Crystal & Symmetry & Case & Method & Remark & Result & observed \\
\hline
Zn5S2SeTe2 & R3m, no. 160 & - & PBEsol & - & orientationally averaged effective hole mass (harmonic average) 0.228 m0; G_H 27.57 GPa; Young's modulus E in the Hill approximation 71.88 GPa; C11 99.45 GPa; C12 43.98 GPa & - \\
Sr2CaO3 & P-3m1 & - & PBEsol & - & orientationally averaged effective hole mass (harmonic average) 0.820 m0; G_H 63.48 GPa; Young's modulus E in the Hill approximation 157.1 GPa; C11 179.5 GPa; C12 57.94 GPa & - \\
ordered Sn2.5Si0.5N4 & R-3m, no. 166 & - & AM05 & - & orientationally averaged effective hole mass (harmonic average) 0.783 m0; enthalpy of mixing ΔH_mix from the Fd-3m end members Si3N4 and Sn3N4 85.02 meV atom⁻¹ & - \\
Ca2MgAsSb & Cmc21, no. 36 & - & AK13 & - & orientationally averaged effective hole mass (harmonic average) 0.808 m0 & - \\
SrCaGeS4 & Fdd2, no. 43 & - & LDA & - & orientationally averaged effective hole mass (harmonic average) 0.852 m0 & - \\
magnesium iodide & P3m1, no. 156 & ultrathin sheet, layer number N = 1 & optB86b-vdW & - & orientationally averaged effective hole mass (harmonic average) 0.606 m0 & - \\
Ag2GaBS4 & I-4 & - & PBEsol & - & orientationally averaged effective hole mass (harmonic average) 0.761 m0; G_H 23.22 GPa; Young's modulus E in the Hill approximation 63.90 GPa; C11 115.4 GPa; C12 75.51 GPa & - \\
TeP2O6F2 & P-3, no. 147 & - & r2SCAN+D3(BJ) & doubtful: two programs disagree under rev-vdW-DF2 & orientationally averaged effective hole mass (harmonic average) 2.870 m0 & - \\
ordered Al0.25In0.75O & Amm2, no. 38 & - & r2SCAN & doubtful & orientationally averaged effective hole mass (harmonic average) 0.645 m0 & - \\
Ge3C5 & Cm, no. 8 & - & PBEsol & - & orientationally averaged effective hole mass (harmonic average) 0.461 m0 & - \\
Ba4ZnCd3O4S4 & Cm, no. 8 & - & BLYP & doubtful & orientationally averaged effective hole mass (harmonic average) 2.950 m0 & - \\
α-cesium lead bromide & - & - & PBEsol & - & orientationally averaged effective hole mass (harmonic average) 0.135 m0 & CsPbBr3 (Pnma): hole mass 0.24 m_e (single crystal, angle-resolved photoelectron spectroscopy) \\
Sc2Sb2Se3Te3 & Cm, no. 8 & - & rVV10 & - & orientationally averaged effective hole mass (harmonic average) 0.280 m0; G_H 20.32 GPa; Young's modulus E in the Hill approximation 51.33 GPa; isotropic Poisson ratio (VRH) 0.263 & - \\
Y2In2SeS5 & Cm, no. 8 & - & AK13 & - & orientationally averaged effective hole mass (harmonic average) 1.492 m0 & - \\
Li4CuNCl2 & Immm, no. 71 & - & LDA & - & orientationally averaged effective hole mass (harmonic average) 0.998 m0; G_H 25.12 GPa; Young's modulus E in the Hill approximation 63.48 GPa; isotropic Poisson ratio (VRH) 0.264; polycrystalline P-wave velocity 5.597 km s⁻¹ & - \\
LiH3S2 & C2/m, no. 12 & - & HSE06+D3 & - & orientationally averaged effective hole mass (harmonic average) 1.366 m0 & - \\